DFT results

Calculations on CdCu2Ce2 [#71] with PET-OMat-S (machine-learned potential) yield a bulk elastic modulus of 60 GPa.
Calculations on LuMg2SbO6 [#12] with r2SCAN yield an onset of the high-absorption region (α ≥ 10/μm) of 5.015 eV, a reflectance at 589 nm of 9.972 %, an optical constant n at 589 nm of 1.923, an extinction coefficient κ (λ = 589 nm) of 0.000, an optical constant n at 193 nm of 2.144 and an extinction coefficient κ (λ = 193 nm) of 0.322.
Measurements on WAlO4 (C2/m) find a = 9.069, b = 5.705, c = 4.541 Å (X-ray diffraction, on the paper's own axes) and a density of 7.69 g/cm³ (single crystal). With HSE06, we obtain for WAlO4 [C2/m] a cell length a of 9.106 Å, a unit cell dimension b of 5.714 Å, a lattice parameter c of 4.556 Å, a density of 7.706 g/cm3, a mean distance to the closest neighbouring atom of 1.898 Å and an angle β between the conventional lattice vectors a and c of 92.36 °.
With PBEsol+DMFT, we obtain for GaMnNbC [#187] a long-time d-shell moment in the paramagnet (maximum over sites) of 0.724 μB, a largest instantaneous d-shell magnetic moment of 2.051 μB and a quasiparticle mass renormalization of 1.784.
Calculations on Sn3As4 [#215] (under 3 GPa) with MS2 yield a mean atomic volume of 25.5 Å³ per atom.
With HSE12s, we obtain for ordered Mg0.875Zn0.125 [#187] (+1% uniaxial deformation along [1-100], cell otherwise fixed) a theoretical E_g of 0.00 eV.
Calculations on Co2VTa [#11] (under 12 GPa) with r2SCAN yield a mean atomic volume of 12.2 Å³ per atom.
Calculations on C6H6BFO2 [#14] (+2% (010) biaxial strain, out-of-plane dimension fixed) with GW (G0W0@PBE) yield a theoretical lowest direct bandgap of 6.491 eV.